DFT results

PET-OMat-S (machine-learned potential) predicts that α-NaFeO2-type SrHfN2 (R-3m) has a frequency of the lowest Γ-point optical mode (negative values denote imaginary frequencies) of 77.42 cm⁻¹.
DFT-r2SCAN gives AlGa2LuS6 (R3, No. 146) a calculated band gap of 1.72 eV.
DFT (LDA) gives boron nitride (P-6m2, No. 187) (remark: without LO-TO splitting) a highest-frequency Γ mode without LO–TO splitting of 1391 cm⁻¹. In the lab, BN (hexagonal, AA' stacking, P63/mmc) shows a highest zone-centre phonon of 1366 cm⁻¹ (Raman spectroscopy).
DFT-PBEsol gives InO4ScZn (R3m, No. 160) (-1% [11-20] uniaxial strain) a m_h* (harmonic average over directions) of 1.758 m0.
DFT-PBE predicts that NBT (P4mm, No. 99) has a lattice parameter a of 5.362 angstrom, a lattice parameter c of 4.617 angstrom, a density of 5.301 g/cm³ and an average nearest-neighbour interatomic distance of 1.958 angstrom. Measurements on Na0.5Bi0.5TiO3 (alloy, rhombohedral perovskite, R3c) find a density of 6.01 g/cm³ (ceramic, X-ray density, powder XRD Rietveld).
WC gives inverse perovskite Ba3PbO (Pm-3m) a calculated band gap of 0.00 eV.
PET-OMat-S (machine-learned potential) gives perovskite barium tin oxide (-1.5% [110] uniaxial strain) an E(ε) − E(0) of 2.315 meV per atom and a longitudinal stress in uniaxial tension (+) or compression (−) of -3.363 GPa.
SevenNet-0 (machine-learned potential) predicts that ordered Cd0.75Zn0.25Se0.5Te0.5 (P3m1, No. 156) has an atomic volume of 31.3 A^3/atom.
GFN1-xTB (tight binding) gives NbS7SeW3 (P3m1, No. 156) (remark: without LO-TO splitting) a highest-frequency Γ mode without LO–TO splitting of 439 cm⁻¹.
PBE0 predicts that HgCdSe2 (P3m1) has a calculated band gap of 1.03 eV.
DFT-PBE gives O6Pb2SnTi (R3m, No. 160) (-0.8% [0001] uniaxial strain) a lattice parameter a of 5.745 angstrom, a lattice parameter c of 14.08 angstrom, a density of 8.382 g/cm³, an average nearest-neighbour interatomic distance of 2.083 angstrom, a shortest Sn–neighbor distance in the first coordination shell of 2.033 angstrom and a longest Sn–neighbour distance in the first coordination sphere of 2.134 angstrom.
vdW-DF-C09 predicts that digold trisulfide (Fdd2, No. 43) has an atomic volume of 20.0 A^3/atom.
PBE0@PBE gives Pb2Se6SnZr (Cm, No. 8) a calculated band gap of 2.04 eV.
DFT-PBE gives SnGeO4 (Cmmm) (+0.8% uniaxial strain along [100]) an E(ε) − E(0) of 0.583 meV per atom and a longitudinal stress in uniaxial tension (+) or compression (−) of 2.437 GPa.
DFT-PBE predicts that a sheet of WMoO6 (-1% biaxial strain in its plane) (remark: doubtful) has an electron affinity of 8.54 eV.
HSE06@PBE gives In2O3 (C2/m) (+2% biaxial strain in the (100) plane) a calculated band gap of 2.34 eV. As measured, unstrained In2O3 (cubic, Ia-3) has a band gap of 2.8 eV.
DFT-PBE gives ZrO2 (Fm-3m) (at 16 GPa) a calculated E_g (direct) of 4.079 eV. In experiments on ZrO2 (monoclinic, P21/c) at ambient pressure, the smallest direct gap is 5.3 eV (electron energy loss spectroscopy).
revTPSS gives Ni2Ge (P63/mmc) (remark: doubtful: it includes the strain energy of another functional's geometry) a ΔE_f of -0.37 eV/atom. In experiments on Ni2Ge (Pnma), the formation enthalpy is -110.1 kJ/mol, or -0.3804 eV/atom.
DFT-PBEsol gives Al4PAs3 (Pmm2) (+2.25% biaxial strain in the (001) plane) a m_h* (harmonic average over directions) of 0.242 m0, an E(ε) − E(0) of 7.438 meV per atom and a mean biaxial stress (tension positive) of 2.335 GPa.
DFT (LDA) predicts that a nanosheet of SSeSn has a lattice parameter a of 3.695 angstrom, a length of lattice vector b of 6.384 angstrom, an average nearest-neighbour interatomic distance of 2.596 angstrom and a thickness d from the bottommost to the topmost atom of 3.203 angstrom.
PET-OMAD-S (machine-learned potential) predicts that ordered MgI0.25Br1.75 (Cm, No. 8) (remark: without LO-TO splitting) has a highest-frequency Γ mode without LO–TO splitting of 290 cm⁻¹.
DFT-r2SCAN gives Ca2O6SnTi (P4/mmm, No. 123) (at p = 12 GPa) an atomic volume of 11.6 A^3/atom.
vdW-DF gives fluorite-type CoSi2 (Fm-3m) (-3% biaxial strain in the (001) plane) an atomic volume of 13.2 A^3/atom. When unstrained CoSi2 (Fm-3m) is measured, the volume is 12.87 Å³/atom (diffraction).
rev-vdW-DF2 predicts that Ge2Te5Y2 (P-3m1, No. 164) has an atomic volume of 30.9 A^3/atom.